{"compound": "Cu1 Mo2 Ni1", "space_group": "Pmm2", "method": "HSE06", "remark": "without LO-TO splitting", "highest-frequency Γ mode without LO–TO splitting [cm⁻¹]": 267}
{"compound": "C1 Se1 Y2", "space_group": "P6₃/mmc", "method": "PET-OMAD-S (machine-learned potential)", "remark": "without LO-TO splitting", "highest-frequency Γ mode without LO–TO splitting [cm⁻¹]": 498}
{"compound": "Ti2FeH2", "space_group": "I4/mmm", "method": "r2SCAN", "remark": "without LO-TO splitting", "highest-frequency Γ mode without LO–TO splitting [cm⁻¹]": 1313}
{"compound": "tetragonal SrCuO₂", "system": "ε_[100] = +2.25%, uniaxial", "method": "HSEsol", "remark": "without LO-TO splitting", "highest-frequency Γ mode without LO–TO splitting [cm⁻¹]": 567, "observed": "unstrained SrCuO2 (Cmcm): highest zone-centre phonon = 580 cm⁻¹ (single crystal, polarized far-infrared reflectivity fit)"}
{"compound": "Ge2 Ti2 V1 Zr1", "space_group": "P-4m2", "method": "r2SCAN", "remark": "without LO-TO splitting", "highest-frequency Γ mode without LO–TO splitting [cm⁻¹]": 329}
{"compound": "Au1 Mg3 Pt2", "space_group": "P4/mmm", "system": "at 3 GPa", "method": "PBEsol", "remark": "without LO-TO splitting", "highest-frequency Γ mode without LO–TO splitting [cm⁻¹]": 330}
{"compound": "Hf2TiAl", "space_group": "Fm-3m", "method": "HSE06", "remark": "doubtful; without LO-TO splitting", "highest-frequency Γ mode without LO–TO splitting [cm⁻¹]": 273}
{"compound": "Al4 As7 In3", "space_group": "R3m", "method": "HSE06", "remark": "without LO-TO splitting", "highest-frequency Γ mode without LO–TO splitting [cm⁻¹]": 383}
{"compound": "TlAlCl2F4", "space_group": "C2/m", "method": "PBEsol", "remark": "without LO-TO splitting", "highest-frequency Γ mode without LO–TO splitting [cm⁻¹]": 629}
{"compound": "S2 Ta1", "space_group": "R-3m", "system": "ε_[1-100] = -1.6%, uniaxial", "method": "LDA", "remark": "without LO-TO splitting", "highest-frequency Γ mode without LO–TO splitting [cm⁻¹]": 386, "observed": "unstrained S2 Ta1 (2H, P63/mmc): highest zone-centre phonon = 400 cm⁻¹ (Raman spectroscopy)"}
{"compound": "Mo2 Ta1 Ti1", "space_group": "F-43m", "method": "EAM (force field)", "remark": "without LO-TO splitting", "highest-frequency Γ mode without LO–TO splitting [cm⁻¹]": 264}
{"compound": "Al6 Au1 Ba1", "space_group": "P4/mmm", "method": "PET-OMAD-S (machine-learned potential)", "remark": "without LO-TO splitting", "highest-frequency Γ mode without LO–TO splitting [cm⁻¹]": 363}
{"compound": "CaAuZn2Si", "space_group": "I4mm", "method": "LDA", "remark": "without LO-TO splitting", "highest-frequency Γ mode without LO–TO splitting [cm⁻¹]": 365}
{"compound": "Al3 As1 P2", "space_group": "I-4m2", "method": "PBEsol", "remark": "without LO-TO splitting", "highest-frequency Γ mode without LO–TO splitting [cm⁻¹]": 436}
{"compound": "Co1 Cu4 Mg2 Pt1", "space_group": "I4/mmm", "method": "SevenNet-l3i5 (machine-learned potential)", "remark": "not the ground state; without LO-TO splitting", "highest-frequency Γ mode without LO–TO splitting [cm⁻¹]": 338}
{"compound": "Ta2Pb", "space_group": "I4/mmm", "system": "-3.6% biaxial strain in the (110) plane", "method": "HSE06", "remark": "without LO-TO splitting", "highest-frequency Γ mode without LO–TO splitting [cm⁻¹]": 196}